GGA-PBE run on tungsten palladium germanide WPdGe (space group P-62m) finished: formation enthalpy = 0.1 eV/atom
GGA-PBEsol run on CaSnPbCl6 (space group P312) finished: formation enthalpy = -1.5 eV/atom
MACE-MPA-0 (machine-learned potential) run on Al2NP (space group R3m), -3% biaxial strain in the (0001) plane finished: mean atomic volume = 15 A^3/atom
TPSS run on Ca2Ge (space group P63/mmc) finished: calculated electronic band gap = 0.0 eV
r2SCAN meta-GGA run on vanadium tungsten silicide VWSi4 (space group C2/m), +3% uniaxial strain along [010] finished: mean atomic volume = 13 A^3/atom
GGA-PBEsol run on half-Heusler MnCoSb (space group F-43m) finished: mean atomic volume = 17 A^3/atom
SevenNet-0 (machine-learned potential) run on Ba2LaAsO6 (space group Fm-3m) (remark: without LO-TO splitting) finished: highest Γ-point phonon frequency = 696 1/cm
GGA-PBE run on manganese vanadium chromium carbide MnV2Cr3C8 (space group Pmm2) finished: unit cell dimension a = 2.518 Å, cell length b = 3.875 Å, unit-cell edge length c = 13.60 Å
PBE+D3 run on LiBaBi (space group P-62m), +2% uniaxial strain along [0001], other dimensions held finished: calculated electronic band gap = 0.5 eV
GGA-PBEsol run on MgZn3S2Se2 (space group P3m1) finished: unit cell dimension a = 3.924 Å, unit-cell edge length c = 12.97 Å, volumetric mass density = 4.249 g/cm^3, average nearest-neighbour interatomic distance = 2.391 Å, shortest S nearest-neighbour distance = 2.328 Å, longest center-to-vertex distance in the S coordination polyhedron = 2.451 Å
GGA-PBE run on tantalum niobium tungsten sulfide Ta2NbWS8 (space group P2/m) finished: mean atomic volume = 19 A^3/atom
GGA-PBEsol run on L12 Ni3Fe (space group Pm-3m), +2.4% biaxial strain in the (110) plane finished: mean density of states in a window of roughly ±0.2 eV centred on EF = 0.761 states/eV per atom, mean carrier speed at the Fermi energy = 3.099 10⁵ m/s, near-EF spin polarization = -60.27 %, largest local spin magnetic moment μ_spin = 2.871 Bohr magnetons, energy relative to the unstrained structure = 15.64 meV/atom, half-trace of the in-plane stress tensor (compression negative) = 9.730 GPa; vs lab value: unstrained Ni3Fe (Pm-3m): ordered moment = 2.75 μB (for Fe, neutron diffraction)
MACE-MPA-0+D3(BJ) (machine-learned potential) run on MgZn2O3 (space group Cm) finished: energy relative to the Cmc21 ordering with 56% unlike pairs = 1.922 meV/atom
rSCAN run on potassium dichloroargentate(I) (space group P-3m1) finished: calculated smallest valence-to-conduction band gap at the same k-point = 3.193 eV
GFN1-xTB (tight binding) run on zinc-blende GaN (space group F-43m), -1.5% uniaxial strain along [111] finished: mean atomic volume = 13 A^3/atom; vs lab value: unstrained GaN (P63mc): volume = 11.52 Å³/atom (diffraction)
Stillinger-Weber (force field) run on ordered ZnSe0.5Te0.5 (space group P3m1) finished: ΘD (elastic) = 276.6 K
GGA-PBEsol run on K6O2BrI (space group P4/mmm) finished: mh* (harmonic average over directions) = 1.242 mₑ
GGA-PBEsol run on Rb2FCl (space group P4/mmm) finished: lowest zone-center optical phonon frequency (negative if imaginary) = -61.99 1/cm
revTPSS run on Fe4N (space group Pm-3m), on the lattice of V4N finished: mean density of states in a window of roughly ±0.2 eV centred on EF = 0.822 states/eV per atom, near-EF spin polarization = -68.62 %, largest local spin magnetic moment μ_spin = 2.994 Bohr magnetons; vs lab value: unstrained Fe4N (Pm-3m): ordered moment = 2 μB (for Fe, face-centre site)
GGA-PBE run on Co (space group Fm-3m) finished: mean atomic volume = 11 A^3/atom; vs lab value: volume = 11.13 Å³/atom (291 K, diffraction)
mBJ run on HgZnSeTe (space group P3m1) finished: mh* (harmonic average over directions) = 0.217 mₑ
GGA-PBEsol run on potassium cadmium antimonide KCdSb (space group P4/nmm), +0.75% uniaxial strain along [110] (remark: without LO-TO splitting) finished: highest Γ-point phonon frequency = 143 1/cm
r2SCAN+rVV10 run on TaReS2Se2 (space group P3m1) finished: unit cell dimension a = 3.358 Å, unit-cell edge length c = 12.30 Å, volumetric mass density = 8.140 g/cm^3, average nearest-neighbour interatomic distance = 2.469 Å
MACE-MPA-0 (machine-learned potential) run on Na2MgPb (space group P63/mmc) finished: mean atomic volume = 29 A^3/atom; vs lab value: volume = 28.75 Å³/atom (293 K, diffraction)
GGA-PBEsol run on ordered Hf0.8Zr0.2Se2, freestanding sheet, +4.8% biaxial strain in its plane finished: ionization energy = 5.9 eV
GGA-PBEsol run on yttrium scandium gallium nitride YSc2GaN4 (space group C2/m), -1.2% uniaxial strain along [001] finished: mean atomic volume = 12 A^3/atom
GGA-PBEsol run on ScCrFeCoO6 (space group R3), +2.25% shear strain between [1-100] and [0001] (remark: doubtful: the gap is so narrow that the bands may be crossed or inverted) finished: calculated electronic band gap = 0.1 eV
GGA-PBE run on gold indium antimonide Au2In3Sb (space group R3m), -2.25% biaxial strain in the (0001) plane (remark: doubtful) finished: energy relative to the unstrained structure = 4.679 meV/atom
GGA-PBEsol run on tetragonal PbTiO3 (space group P4mm), -2% biaxial strain in the (001) plane finished: unit cell dimension a = 3.797 Å, volumetric mass density = 7.761 g/cm^3, average nearest-neighbour interatomic distance = 1.980 Å, shortest Pb nearest-neighbour distance = 2.477 Å, longest center-to-vertex distance in the Pb coordination polyhedron = 2.770 Å, lattice strain Δd/d0 of the (001) planes = 7.335 %; vs lab value: unstrained PbTiO3 (tetragonal perovskite, P4mm): a = 3.902, c = 4.156 Å (single crystal, 298 K, neutron diffraction); unstrained PbTiO3 (tetragonal, P4mm): density = 7.999 g/cm³ (single crystal)
r2SCAN meta-GGA run on hexagonal molybdenum monophosphide, -1.5% biaxial strain in the (0001) plane finished: mean atomic volume = 14 A^3/atom; vs lab value: unstrained MoP (P-6m2): volume = 14.35 Å³/atom (diffraction)
PBE+D3 run on 6H-cadmium diiodide (space group P-3m1), -3% biaxial strain in the (0001) plane finished: calculated smallest valence-to-conduction band gap at the same k-point = 2.233 eV; vs lab value: CdI2 (P63mc): smallest direct gap = 3.8 eV (at an unstated temperature, by optical reflectivity, on a single crystal)
DFT-LDA run on wurtzite aluminium antimonide, -0.75% uniaxial strain along [0001] finished: calculated electronic band gap = 0.9 eV; vs lab value: unstrained AlSb (F-43m): band gap = 1.63 eV (300 K)